DFT results

CrRh2 intermetallic in P6_3/mmc, hexagonal by SevenNet-l3i5 (machine-learned potential) (remark: without LO-TO splitting) -> maximum zone-center phonon frequency (no LO-TO splitting) 360 1/cm
rubidium vanadium manganese fluoride (Rb2VMnF6) in Fm-3m, cubic by MACE-MPA-0 (machine-learned potential) (remark: without LO-TO splitting) -> maximum zone-center phonon frequency (no LO-TO splitting) 428 1/cm
LaPd2Al in P63/mmc by SevenNet-l3i5 (machine-learned potential) (remark: without LO-TO splitting) -> maximum zone-center phonon frequency (no LO-TO splitting) 260 1/cm
Si9C in R3m, rhombohedral by SevenNet-l3i5 (machine-learned potential) (remark: without LO-TO splitting) -> maximum zone-center phonon frequency (no LO-TO splitting) 654 1/cm
Cs2LiAgThO4 in Cm, monoclinic, keeping the Rb2LiAgThO4 lattice by MACE-MPA-0 (machine-learned potential) (remark: without LO-TO splitting) -> maximum zone-center phonon frequency (no LO-TO splitting) 566 1/cm
GeSi5C5Sn in P3m1, trigonal, (0001) in-plane biaxial strain of -0.8% by r²SCAN (remark: without LO-TO splitting) -> maximum zone-center phonon frequency (no LO-TO splitting) 885 1/cm
monoclinic As2Se3 in P21/c, -2% uniaxial strain along [001] by rVV10 (remark: without LO-TO splitting) -> maximum zone-center phonon frequency (no LO-TO splitting) 258 1/cm
Ba3Mg3AsP2H3 in R3, rhombohedral by MACE-MPA-0 (machine-learned potential) (remark: without LO-TO splitting) -> maximum zone-center phonon frequency (no LO-TO splitting) 883 1/cm
lanthanum copper nickel phosphide (LaCuNiP2) in I-4m2, tetragonal by MACE-MPA-0 (machine-learned potential) (remark: without LO-TO splitting) -> maximum zone-center phonon frequency (no LO-TO splitting) 264 1/cm
ZnCu2GeTeSe3 in Cm, monoclinic by r²SCAN (remark: without LO-TO splitting) -> maximum zone-center phonon frequency (no LO-TO splitting) 254 1/cm
calcium rhodium nickel boride (Ca2Rh3Ni2B4) in Fmmm, orthorhombic by SevenNet-0 (machine-learned potential) (remark: without LO-TO splitting) -> maximum zone-center phonon frequency (no LO-TO splitting) 610 1/cm
Ca2MgAl3 intermetallic in R-3m, rhombohedral by PET-MAD-S 1.6 (machine-learned potential) (remark: without LO-TO splitting) -> maximum zone-center phonon frequency (no LO-TO splitting) 333 1/cm
TiMoCu2 intermetallic in Imm2, orthorhombic by PBEsol (remark: without LO-TO splitting) -> maximum zone-center phonon frequency (no LO-TO splitting) 243 1/cm
HfPdAgAl intermetallic in F-43m, cubic, P = 20 GPa by LDA (remark: without LO-TO splitting) -> maximum zone-center phonon frequency (no LO-TO splitting) 284 1/cm
Rh2In2Sn intermetallic in P-3m1, trigonal, (0001) in-plane biaxial strain of +3% by SevenNet-l3i5 (machine-learned potential) (remark: without LO-TO splitting) -> maximum zone-center phonon frequency (no LO-TO splitting) 186 1/cm
BaBeGeO4 in Cm, monoclinic, keeping the BaBeSiO4 lattice by PBEsol (remark: without LO-TO splitting) -> maximum zone-center phonon frequency (no LO-TO splitting) 915 1/cm
RbMgN3O6 in R3, rhombohedral by r²SCAN (remark: without LO-TO splitting) -> maximum zone-center phonon frequency (no LO-TO splitting) 1414 1/cm
Rh2CdHg3 intermetallic in Cmmm, orthorhombic, +3% strain applied along the [010] axis by PET-OMat-S (machine-learned potential) (remark: without LO-TO splitting) -> maximum zone-center phonon frequency (no LO-TO splitting) 153 1/cm
magnesium vanadium oxide (MgV2O6) in C2/m, monoclinic, -2.4% strain applied along the [100] axis by r²SCAN (remark: doubtful: a label or description may not fit the structure that was computed; without LO-TO splitting) -> maximum zone-center phonon frequency (no LO-TO splitting) 1011 1/cm; vs observed: unstrained MgV2O6 (C2/m): highest zone-centre phonon 925 cm⁻¹ (powder, Raman)
tin lead silicide (Sn2PbSi5) in P-42m, tetragonal by HISS (remark: without LO-TO splitting) -> maximum zone-center phonon frequency (no LO-TO splitting) 451 1/cm
indium aluminum phosphide (InAl2P3) in Immm, orthorhombic, keeping the GaAl2P3 lattice by HSE03 (remark: without LO-TO splitting) -> maximum zone-center phonon frequency (no LO-TO splitting) 376 1/cm
Ga3AlPAs3 in R3m, rhombohedral, P = 6 GPa by HSE06 (remark: without LO-TO splitting) -> maximum zone-center phonon frequency (no LO-TO splitting) 416 1/cm
NbPt3 in Pm-3m by BEEF-vdW (remark: without LO-TO splitting) -> maximum zone-center phonon frequency (no LO-TO splitting) 156 1/cm
BaLiBSe3 in C2/m, monoclinic, P = 6 GPa by r²SCAN (remark: without LO-TO splitting) -> maximum zone-center phonon frequency (no LO-TO splitting) 762 1/cm
Zn2PtAg intermetallic in P4/mmm, tetragonal by WC (remark: without LO-TO splitting) -> maximum zone-center phonon frequency (no LO-TO splitting) 220 1/cm
In2NP in P3m1 by r²SCAN (remark: without LO-TO splitting) -> maximum zone-center phonon frequency (no LO-TO splitting) 539 1/cm
Ti3Co2Ir3 intermetallic in P-62m, hexagonal by PET-OMat-S (machine-learned potential) (remark: without LO-TO splitting) -> maximum zone-center phonon frequency (no LO-TO splitting) 260 1/cm
Ga4N3P in P3m1, trigonal by PET-MAD-S 1.6 (machine-learned potential) (remark: without LO-TO splitting) -> maximum zone-center phonon frequency (no LO-TO splitting) 672 1/cm
barium copper bismuth selenide (BaCuBiSe3) in P2_1/m, monoclinic by PBEsol (remark: without LO-TO splitting) -> maximum zone-center phonon frequency (no LO-TO splitting) 183 1/cm
beryllium oxide (BeO2) in Pa-3, cubic by r²SCAN (remark: without LO-TO splitting) -> maximum zone-center phonon frequency (no LO-TO splitting) 958 1/cm
SrBi2HfO6 in R3, at 3 GPa by PBEsol (remark: without LO-TO splitting) -> maximum zone-center phonon frequency (no LO-TO splitting) 629 1/cm
Cd4BeSeTe4 in I-4m2 by PBEsol (remark: without LO-TO splitting) -> maximum zone-center phonon frequency (no LO-TO splitting) 425 1/cm